Formula & Space group & System & observed & Method & Remark & Top optical phonon [cm-1] \\
\hline
Si2GeSn & P3m1 & - & - & PET-OMAD-S (machine-learned potential) & without LO-TO splitting & 370 \\
Co2PtPd & Pmmm & - & - & SevenNet-0 (machine-learned potential) & without LO-TO splitting & 180 \\
AlGa3P4 & P-43m & - & - & PET-OMAD-S (machine-learned potential) & without LO-TO splitting & 420 \\
GeSi7 & Amm2 & +1% uniaxial strain along [001] & - & Tersoff (force field) & without LO-TO splitting & 526 \\
InGaTe2 & P-6m2 & - & - & PBE+D3(BJ) & without LO-TO splitting & 278 \\
AlInO3 & P6_3/mmc & - & - & PBEsol & without LO-TO splitting & 760 \\
MoSiC2 & P3m1 & - & - & r2SCAN & without LO-TO splitting & 777 \\
CdSnF6 & R-3 & +3% biaxial strain in the (0001) plane & - & PBE & without LO-TO splitting & 574 \\
IrO2 & P42/mnm & +1% biaxial strain in the (110) plane & unstrained IrO2 (rutile, P42/mnm): highest zone-centre phonon = 752 cm⁻¹ (A1g, highest of Raman-active modes only, Raman scattering) & PBE & without LO-TO splitting & 710 \\
TaP & P-6m2 & +2.4% biaxial strain in the (0001) plane & unstrained TaP (I41md): highest zone-centre phonon = 411 cm⁻¹ (single crystal, Raman at room temperature) & LDA & without LO-TO splitting & 366 \\
Ba2ZrSnO6 & Fm-3m & - & - & rigid-ion Morse (force field) & without LO-TO splitting & 875 \\
Mg3SeTe2 & Imm2 & +1.5% biaxial strain in the (010) plane & - & LDA & without LO-TO splitting & 285 \\